formula & space group & functional & result & experimental value \\
\hline
Ga1 In1 S2 & P6_3mc & r2SCAN meta-GGA & mass density 4.14 g/cm^3; signed distance to the hull of all other phases (positive above) 37 meV per atom; atomisation energy per atom 3.49 eV atom⁻¹ & - \\
barium titanium oxide & P6_3mc & r2SCAN meta-GGA & mean atomic volume 13.7 Å3/atom & BaTiO3 (R3m): volume = 12.84 Å³/atom (diffraction) \\